Simulation summary

Within PBEsol, tetragonal TaMo8 (I4/mmm, tetragonal) (at 1.5 GPa) is found to have a frequency of the lowest Γ-point optical mode (negative values denote imaginary frequencies) of 128.4 cm-1.
Within PBEsol, rhombohedral CsScO2 (R-3m, rhombohedral) is found to have a formation energy per atom of -2.7 eV/atom.
rhombohedral HfNCl (R-3m, rhombohedral) was studied in HLE17, where its calculated direct band gap equals 2.838 eV. As measured, it has a smallest direct gap of 4.0 eV (powder, optical spectroscopy).
Within PET-OMAD-S (machine-learned potential), tetragonal Cs2AuH5 (I4mm, tetragonal) is found to have a mean atomic volume of 22 Å^3/atom.
Within HSE06, monoclinic Ca3Cd6BiSb2 (C2/m, monoclinic) (remark: doubtful) is found to have a mean density of states in a window of roughly ±0.4 eV centred on EF of 0.300 states/eV per atom.
rhombohedral ordered Mg0.4Cd0.6S0.6Te0.4 (R3m, rhombohedral) (-0.8% uniaxial strain along [11-20]) was studied in HSE06, where its calculated bandgap equals 1.0 eV.
Within PBEsol, rhombohedral RbGdIn2I6 (R3, rhombohedral) is found to have a formation energy per atom of -1.2 eV/atom.
hexagonal RbZnSb (P63/mmc, hexagonal) was studied in r2SCAN, where its mean atomic volume equals 34 Å^3/atom.